Computed values

MoW3Pt4 (Fmm2)
functional: vdW-DF2
atomic volume: 16.8 Å³ per atom

Ca4Zn4AsP3H4 (Cm)
functional: PET-OMat-S (machine-learned potential)
atomic volume: 17.2 Å³ per atom

ScSbO4 (P21/c)
functional: DFT (PBEsol)
atomic volume: 11.9 Å³ per atom

RuZn3 (I4/mmm)
functional: r2SCAN meta-GGA
atomic volume: 13.4 Å³ per atom
experiment: volume 13.80 Å³/atom (293 K, diffraction)

RbKCd2P2 (P-3m1)
functional: PET-OMat-S (machine-learned potential)
atomic volume: 30.1 Å³ per atom

Cr4AlGeC2 (P-6m2)
functional: DFT (PBEsol)
atomic volume: 10.8 Å³ per atom

PtAgBi2 (P-3m1)
functional: DFT (PBEsol)
atomic volume: 23.8 Å³ per atom

CsK2OsO4 (I-4m2)
functional: MACE-MPA-0 (machine-learned potential)
atomic volume: 20.7 Å³ per atom

Li2CdGeS4 (Fmm2)
functional: r2SCAN meta-GGA
atomic volume: 21.1 Å³ per atom
experiment: Li2CdGeS4 (Pmn21): volume 21.10 Å³/atom (296 K, diffraction)

Mn4Fe3NiGe4 (Imm2)
functional: DFT (PBEsol)
atomic volume: 11.7 Å³ per atom

K2AuBr4 (P4/mmm)
functional: WC
atomic volume: 33.7 Å³ per atom

monoclinic BaBiO3 (C2/m)
functional: HSE06 hybrid DFT
atomic volume: 16.4 Å³ per atom
experiment: volume 16.42 Å³/atom (diffraction)